In experiments on Pt3Sn (Pm-3m), the formation enthalpy is -200 kJ/mol (give or take 0.022, at 298 K, by direct calorimetry). When L12 Pt₃Sn is calculated with r2SCAN-L (remark: doubtful: it includes the strain energy of another functional's geometry), the E_f is -0.36 eV per atom.
When FeIr₃ (P4/mmm) is calculated with DFT-PBEsol, the cell length a is 3.767 Å and the lattice constant c is 3.768 Å.
When the (112̄0) surface plane of MoRuGe (P6̄m2) (d_slab = 6.3 Å) is calculated with MACE-MPA-0 (machine-learned potential), the surface energy is 2.14 J/m2.
We ran r2SCAN+D3(BJ) on NbSn₂Te₄Se₂ (C2/m) and found that its E_f is -0.34 eV per atom.
We ran DFT-PBEsol on the (100) surface plane of MgIrGe (P4/nmm) (d_slab = 8.2 Å) and found that its calculated band gap is 0.00 eV.
We ran PBEsol+D3 on InGa₃N₂As₂ (P3m1) and found that its calculated gap between the highest occupied and lowest unoccupied levels is 0.000 eV.
We ran PET-OMAD-S+D3(BJ) (machine-learned potential) on AsSBr (P2₁/m) and found that its B0 is 28 GPa.
When substitutional Zn on the Pd site (Zn_Pd) in YPdAl₅ (P4/mmm) (sublattice concentration 1/4) is calculated with r2SCAN+SOC, the density of states within about 0.4 eV of the Fermi energy is 0.292 states/eV per atom.